| formula | space group | system | functional | result | measured |
|---|---|---|---|---|---|
| trirutile MgSb2O6 | - | (100) slab | r²SCAN | surface energy 1.5 J/m² | - |
| KNaAl2Bi2Sb6 | Pmn21 | temperature: 600, bands: hse06, carriers: electrons, doping: 19 | AMSET without the carriers' screening of phonons (r2SCAN's bands fitted to HSE06's, with spin-orbit coupling) | share of polar phonons in the pure crystal's scattering of electrons at 600 K 81 %; rate at which polar phonons scatter electrons in the pure crystal at 600 K 55.2 per ps; conductivity with 10¹⁹ electrons per cm³ at 600 K by AMSET 86 S/cm; Seebeck coefficient with 10¹⁹ electrons per cm³ at 600 K by AMSET -370 μV/K | - |
| Na4Pd2O | Pmma | - | r²SCAN | formation energy -0.5 eV per atom | - |
| (B3P4H16)(BF4) | P1 | (101) slab | r2SCAN+rVV10 | surface energy 0.2 J/m² | - |
| AlBO3 | P21/c | - | r2SCANh | volume 8 Å³ per atom | AlBO3 (R-3c): volume = 7.91 Å³/atom (diffraction) |
| CuPdO2 | P2/m | temperature: 300 | Boltzmann equation in PET-OMat, on a structure that the potential relaxed and DFT didn't | mean lattice thermal conductivity at 300 K by the Boltzmann equation in a learned potential 28.68 W/(m K); lattice thermal conductivity in its best direction at 300 K by the Boltzmann equation in a learned potential 31.39 W/(m K); lattice thermal conductivity in its worst direction at 300 K by the Boltzmann equation in a learned potential 23.39 W/(m K); ratio of the best direction's lattice thermal conductivity to the worst's at 300 K by the Boltzmann equation in a learned potential 1.34; mean lattice thermal conductivity with one isotope of each element at 300 K by the Boltzmann equation in a learned potential 29.88 W/(m K); mean width of the phonons, as a share of their frequency, at 300 K by the Boltzmann equation in a learned potential 1.02 % | - |
| NaCaIn4N4 | P2/m | (112) surface | r2SCAN+rVV10 | work function 4.0 eV | - |
| CaFe3NiSb12 | R-3 | temperature: 300 | Boltzmann equation in PET-MAD, on a structure that the potential relaxed and DFT didn't | share of the lattice thermal conductivity that is tunnelling between modes at 300 K by the Boltzmann equation in a learned potential 5.00 %; share of the heat-carrying phonons' scattering that is by four-phonon collisions at 300 K by the Boltzmann equation in a learned potential 8.0 %; free path beyond which half of the heat is carried at 300 K by the Boltzmann equation in a learned potential 60.2 nm; lattice thermal conductivity along a at 300 K by the Boltzmann equation in a learned potential 3.87 W/(m K); lattice thermal conductivity along b at 300 K by the Boltzmann equation in a learned potential 3.87 W/(m K); lattice thermal conductivity along c at 300 K by the Boltzmann equation in a learned potential 5.00 W/(m K) | - |
| Li8Cu3HgGe4 | P-43m | (210) surface | r2SCAN+rVV10 | surface energy 1.1 J/m² | - |
| LiSrYH4F2 | I4mm | - | r²SCAN | density 3.13 g/cm³; energy above competing phases 214 meV/atom; cohesive energy 3.69 eV/atom | - |
| VO2(B) | C2/m | - | r²SCAN | density 4.07 g/cm³; energy above competing phases -12 meV/atom; cohesive energy 6.09 eV/atom; states at Fermi level 0.30 per eV per atom | density = 4.05 g/cm³ (VO2(B)); VO2 (P21/c): cohesive energy = 5.96 eV per atom (heats of formation) |
| PtGeIr2S4 | Cc | temperature: 300 | Boltzmann equation in PET-MAD, on a structure that the potential relaxed and DFT didn't | share of the lattice thermal conductivity that is tunnelling between modes at 300 K by the Boltzmann equation in a learned potential 1.00 %; share of the heat-carrying phonons' scattering that is by four-phonon collisions at 300 K by the Boltzmann equation in a learned potential 3.0 %; free path beyond which half of the heat is carried at 300 K by the Boltzmann equation in a learned potential 106.5 nm; lattice thermal conductivity along a at 300 K by the Boltzmann equation in a learned potential 9.55 W/(m K); lattice thermal conductivity along b at 300 K by the Boltzmann equation in a learned potential 13.57 W/(m K); lattice thermal conductivity along c at 300 K by the Boltzmann equation in a learned potential 13.80 W/(m K) | - |
| ZnBeSe2 | P-4m2 | - | r2SCAN+rVV10 | formation energy -0.9 eV per atom | - |
| Na4NiRuO6 | C2 | - | r2SCAN+U | density 4.45 g/cm³; energy above competing phases 25 meV/atom | - |
| CuNi6O8 | Fm-3m | - | r²SCAN | density 6.42 g/cm³; energy above competing phases 80 meV/atom; cohesive energy 4.66 eV/atom; states at Fermi level 0.31 per eV per atom | - |
| LaNbO4 | P21/c | - | r²SCAN | shear modulus 60 GPa; Young's modulus 156 GPa | - |